Computed values

Compound  Symmetry  Case  Theory  Result  lab value
ordered Al₀.₅In₁.₅O₃  R3, No. 146  -  SevenNet-l3i5 (machine-learned potential)  shear modulus (Hill average) 71.55 GPa; Young's modulus (Hill average) 187.4 GPa; elastic constant C11 293.9 GPa; elastic constant C12 143.6 GPa; elastic constant C13 99.95 GPa; elastic constant C33 227.6 GPa  -
ordered Sn₀.₈Si₀.₂  R3̄m, No. 166  -  DFT-PBEsol  density 5.278 g/cm³; mean distance to the nearest neighbour 2.689 Å; lattice constant a 4.476 Å; lattice constant c 54.72 Å; mean distance from the Sn site to its 4 nearest neighbours 2.761 Å  -
InN  -  -  DFT-PBE  volume 16 Å³ per atom  volume = 15.39 Å³/atom (diffraction)
Sc₂S₂Se  I4̄m2, No. 119  at 1.5 GPa  MACE-MPA-0 (machine-learned potential)  volume 24 Å³ per atom  -